Computed values

formula	space group	case	method	remark	calculated E_gap [eV]	experiment
HfCrP	-	film, in (001) orientation,, ≈8 Å thick, Hf → Nb substitution at the outermost Hf sites	DFT-LDA	-	0.00	-
KNa3Nb4O12	Im-3m	-	MN12-SX	-	3.27	-
RhIn2 (10-10)	P-62m	thickness t = 19.2 Å	HISS	-	0.00	-
PtSn2 (010)	P21/c	thickness t = 13.1 Å	HISS	-	0.00	-
VGeSb	-	film, in (100) orientation,, ≈7-Å-thick layer with the outermost V substituted by Ta, indices in the ordered crystal's lattice basis	HSE06 hybrid DFT	-	0.00	-
AuSn5Sb4 (100)	I4/mmm	thickness t = 4.2 Å	optB88-vdW	-	0.00	-
IrCu	C2/m	(100) surface, 10.7 Å film	HSE06 hybrid DFT	-	0.00	-
BaVSn2F8	P-1	-	PBEsol+DMFT	-	2.65	-
Ni2Au3CuSn6	P-31m	(11-20) surface, 10.7 Å film	vdW-DF-cx	-	0.00	-
RhSn2	Fm-3m	-	HSE12s	-	0.00	RhSn2 (C16, I4/mcm): band gap 0 eV (a metal, no gap)
InGa3AsSb3 (11-20)	R3m	thickness t = 6.5 Å	HSE06 hybrid DFT	-	0.67	-
Hf2Ti2P5	C2/m	-	HSE06 hybrid DFT	-	0.00	-
K2VBr6	-	film, in (111) orientation,, ≈12-Å-thick layer with the outermost K substituted by Rb, indices in the ordered crystal's lattice basis	HSE06 hybrid DFT	doubtful	1.67	-
CsAlH2	Cmcm	-	r²SCAN+D3(BJ)	-	1.03	-
In4GeS3 (100)	Pmmn	thickness t = 8.3 Å	HISS	-	0.00	-
SrZn2P2 (101)	I4/mmm	thickness t = 11.2 Å	HISS	-	1.96	bulk SrZn2P2 (P-3m1): band gap 1.7 eV (powder, diffuse reflectance)